trigonal Sc₂BiLaO₆ [P3m1], external pressure of 2.5 GPa / PET-OMAD-S (machine-learned potential) / volume: 13.2 Å³/atom
cubic GaV₄Te₈ [F4̄3m] / PBEsol / volume: 24.3 Å³/atom
tetragonal La₂CH₂ [I4̄m2], external pressure of 6 GPa / SevenNet-l3i5+D3(BJ) (machine-learned potential) / volume: 21.3 Å³/atom
cubic InScSn₂ [Fm3̄m] / PBE / volume: 25.9 Å³/atom
rhombohedral Ni₃S₂, +3% isotropic strain within the (0001) plane / PBE / volume: 14.1 Å³/atom; vs lab value: unstrained Ni3S2 (R32): volume 13.60 Å³/atom (diffraction)
orthorhombic ordered Hf₀.₅Ti₀.₅O₂ [P2₁2₁2] / PET-OMat-S (machine-learned potential) / volume: 11.5 Å³/atom
orthorhombic ordered GeS₀.₅Se₀.₅ [Pmn2₁], +0.8% isotropic strain within the (010) plane / rev-vdW-DF2 / volume: 22.6 Å³/atom
trigonal ordered Hg₀.₃₇₅Zn₀.₆₂₅Se [P3m1] / PBE / volume: 26.2 Å³/atom
trigonal ordered Mg₀.₅Zn₀.₅O [P3m1], +2% isotropic strain within the (0001) plane / rigid-ion Morse (force field) / volume: 11.9 Å³/atom
tetragonal ordered PbHf₀.₅Ti₀.₅O₃ [P4mm] / PBE / volume: 14.0 Å³/atom
monoclinic SnVAs₂Cl₂ [P2/m] / rVV10 / volume: 22.8 Å³/atom
rhombohedral VTiCN [R3m] / PET-MAD-S 1.6 (machine-learned potential) / volume: 9.3 Å³/atom
Ga2AlAs3 [P3m1] / SevenNet-l3i5 (machine-learned potential) / volume: 23.8 Å³/atom
monoclinic VInP₂Cl₂ [Pm], +1% isotropic strain within the (100) plane / rev-vdW-DF2 / volume: 21.1 Å³/atom
Sc6MgCdC2 [Fm-3m], +3% biaxial strain in the (001) plane / MACE-MPA-0 (machine-learned potential) / volume: 19.8 Å³/atom
tetragonal ordered NaCl₀.₈Br₀.₂ [I4/mmm] / PET-OMat-S (machine-learned potential) / volume: 24.1 Å³/atom
rhombohedral ordered InSb₀.₂As₀.₈ [R3m] / MACE-MPA-0 (machine-learned potential) / volume: 31.0 Å³/atom
rhombohedral AlYO₃ [R32] / MACE-MPA-0 (machine-learned potential) / volume: 11.6 Å³/atom; vs lab value: AlYO3 (P63/mmc): volume 12.34 Å³/atom (diffraction)
rhombohedral Pb₂Si₃C₃Sn₂ [R3m] / LDA / volume: 17.7 Å³/atom
L10 NiFe [P4/mmm], +1.5% uniaxial strain along [100] / SevenNet-0 (machine-learned potential) / volume: 11.4 Å³/atom; vs lab value: unstrained NiFe (P4/mmm): volume 11.49 Å³/atom (diffraction)
trigonal Co₅Ir₅Ru₂ [P3m1], +2% isotropic strain within the (101̄0) plane / PBEsol / volume: 12.9 Å³/atom
monoclinic ordered Ta₀.₅Nb₀.₅P [Pc] / MACE-MPA-0 (machine-learned potential) / volume: 15.5 Å³/atom
1T-HfS₂, +0.5% isotropic strain within the (0001) plane / PBE+D3(BJ) / volume: 21.7 Å³/atom
monoclinic GaFe₂N [P2₁], +1% isotropic strain within the (010) plane / PBEsol / volume: 10.5 Å³/atom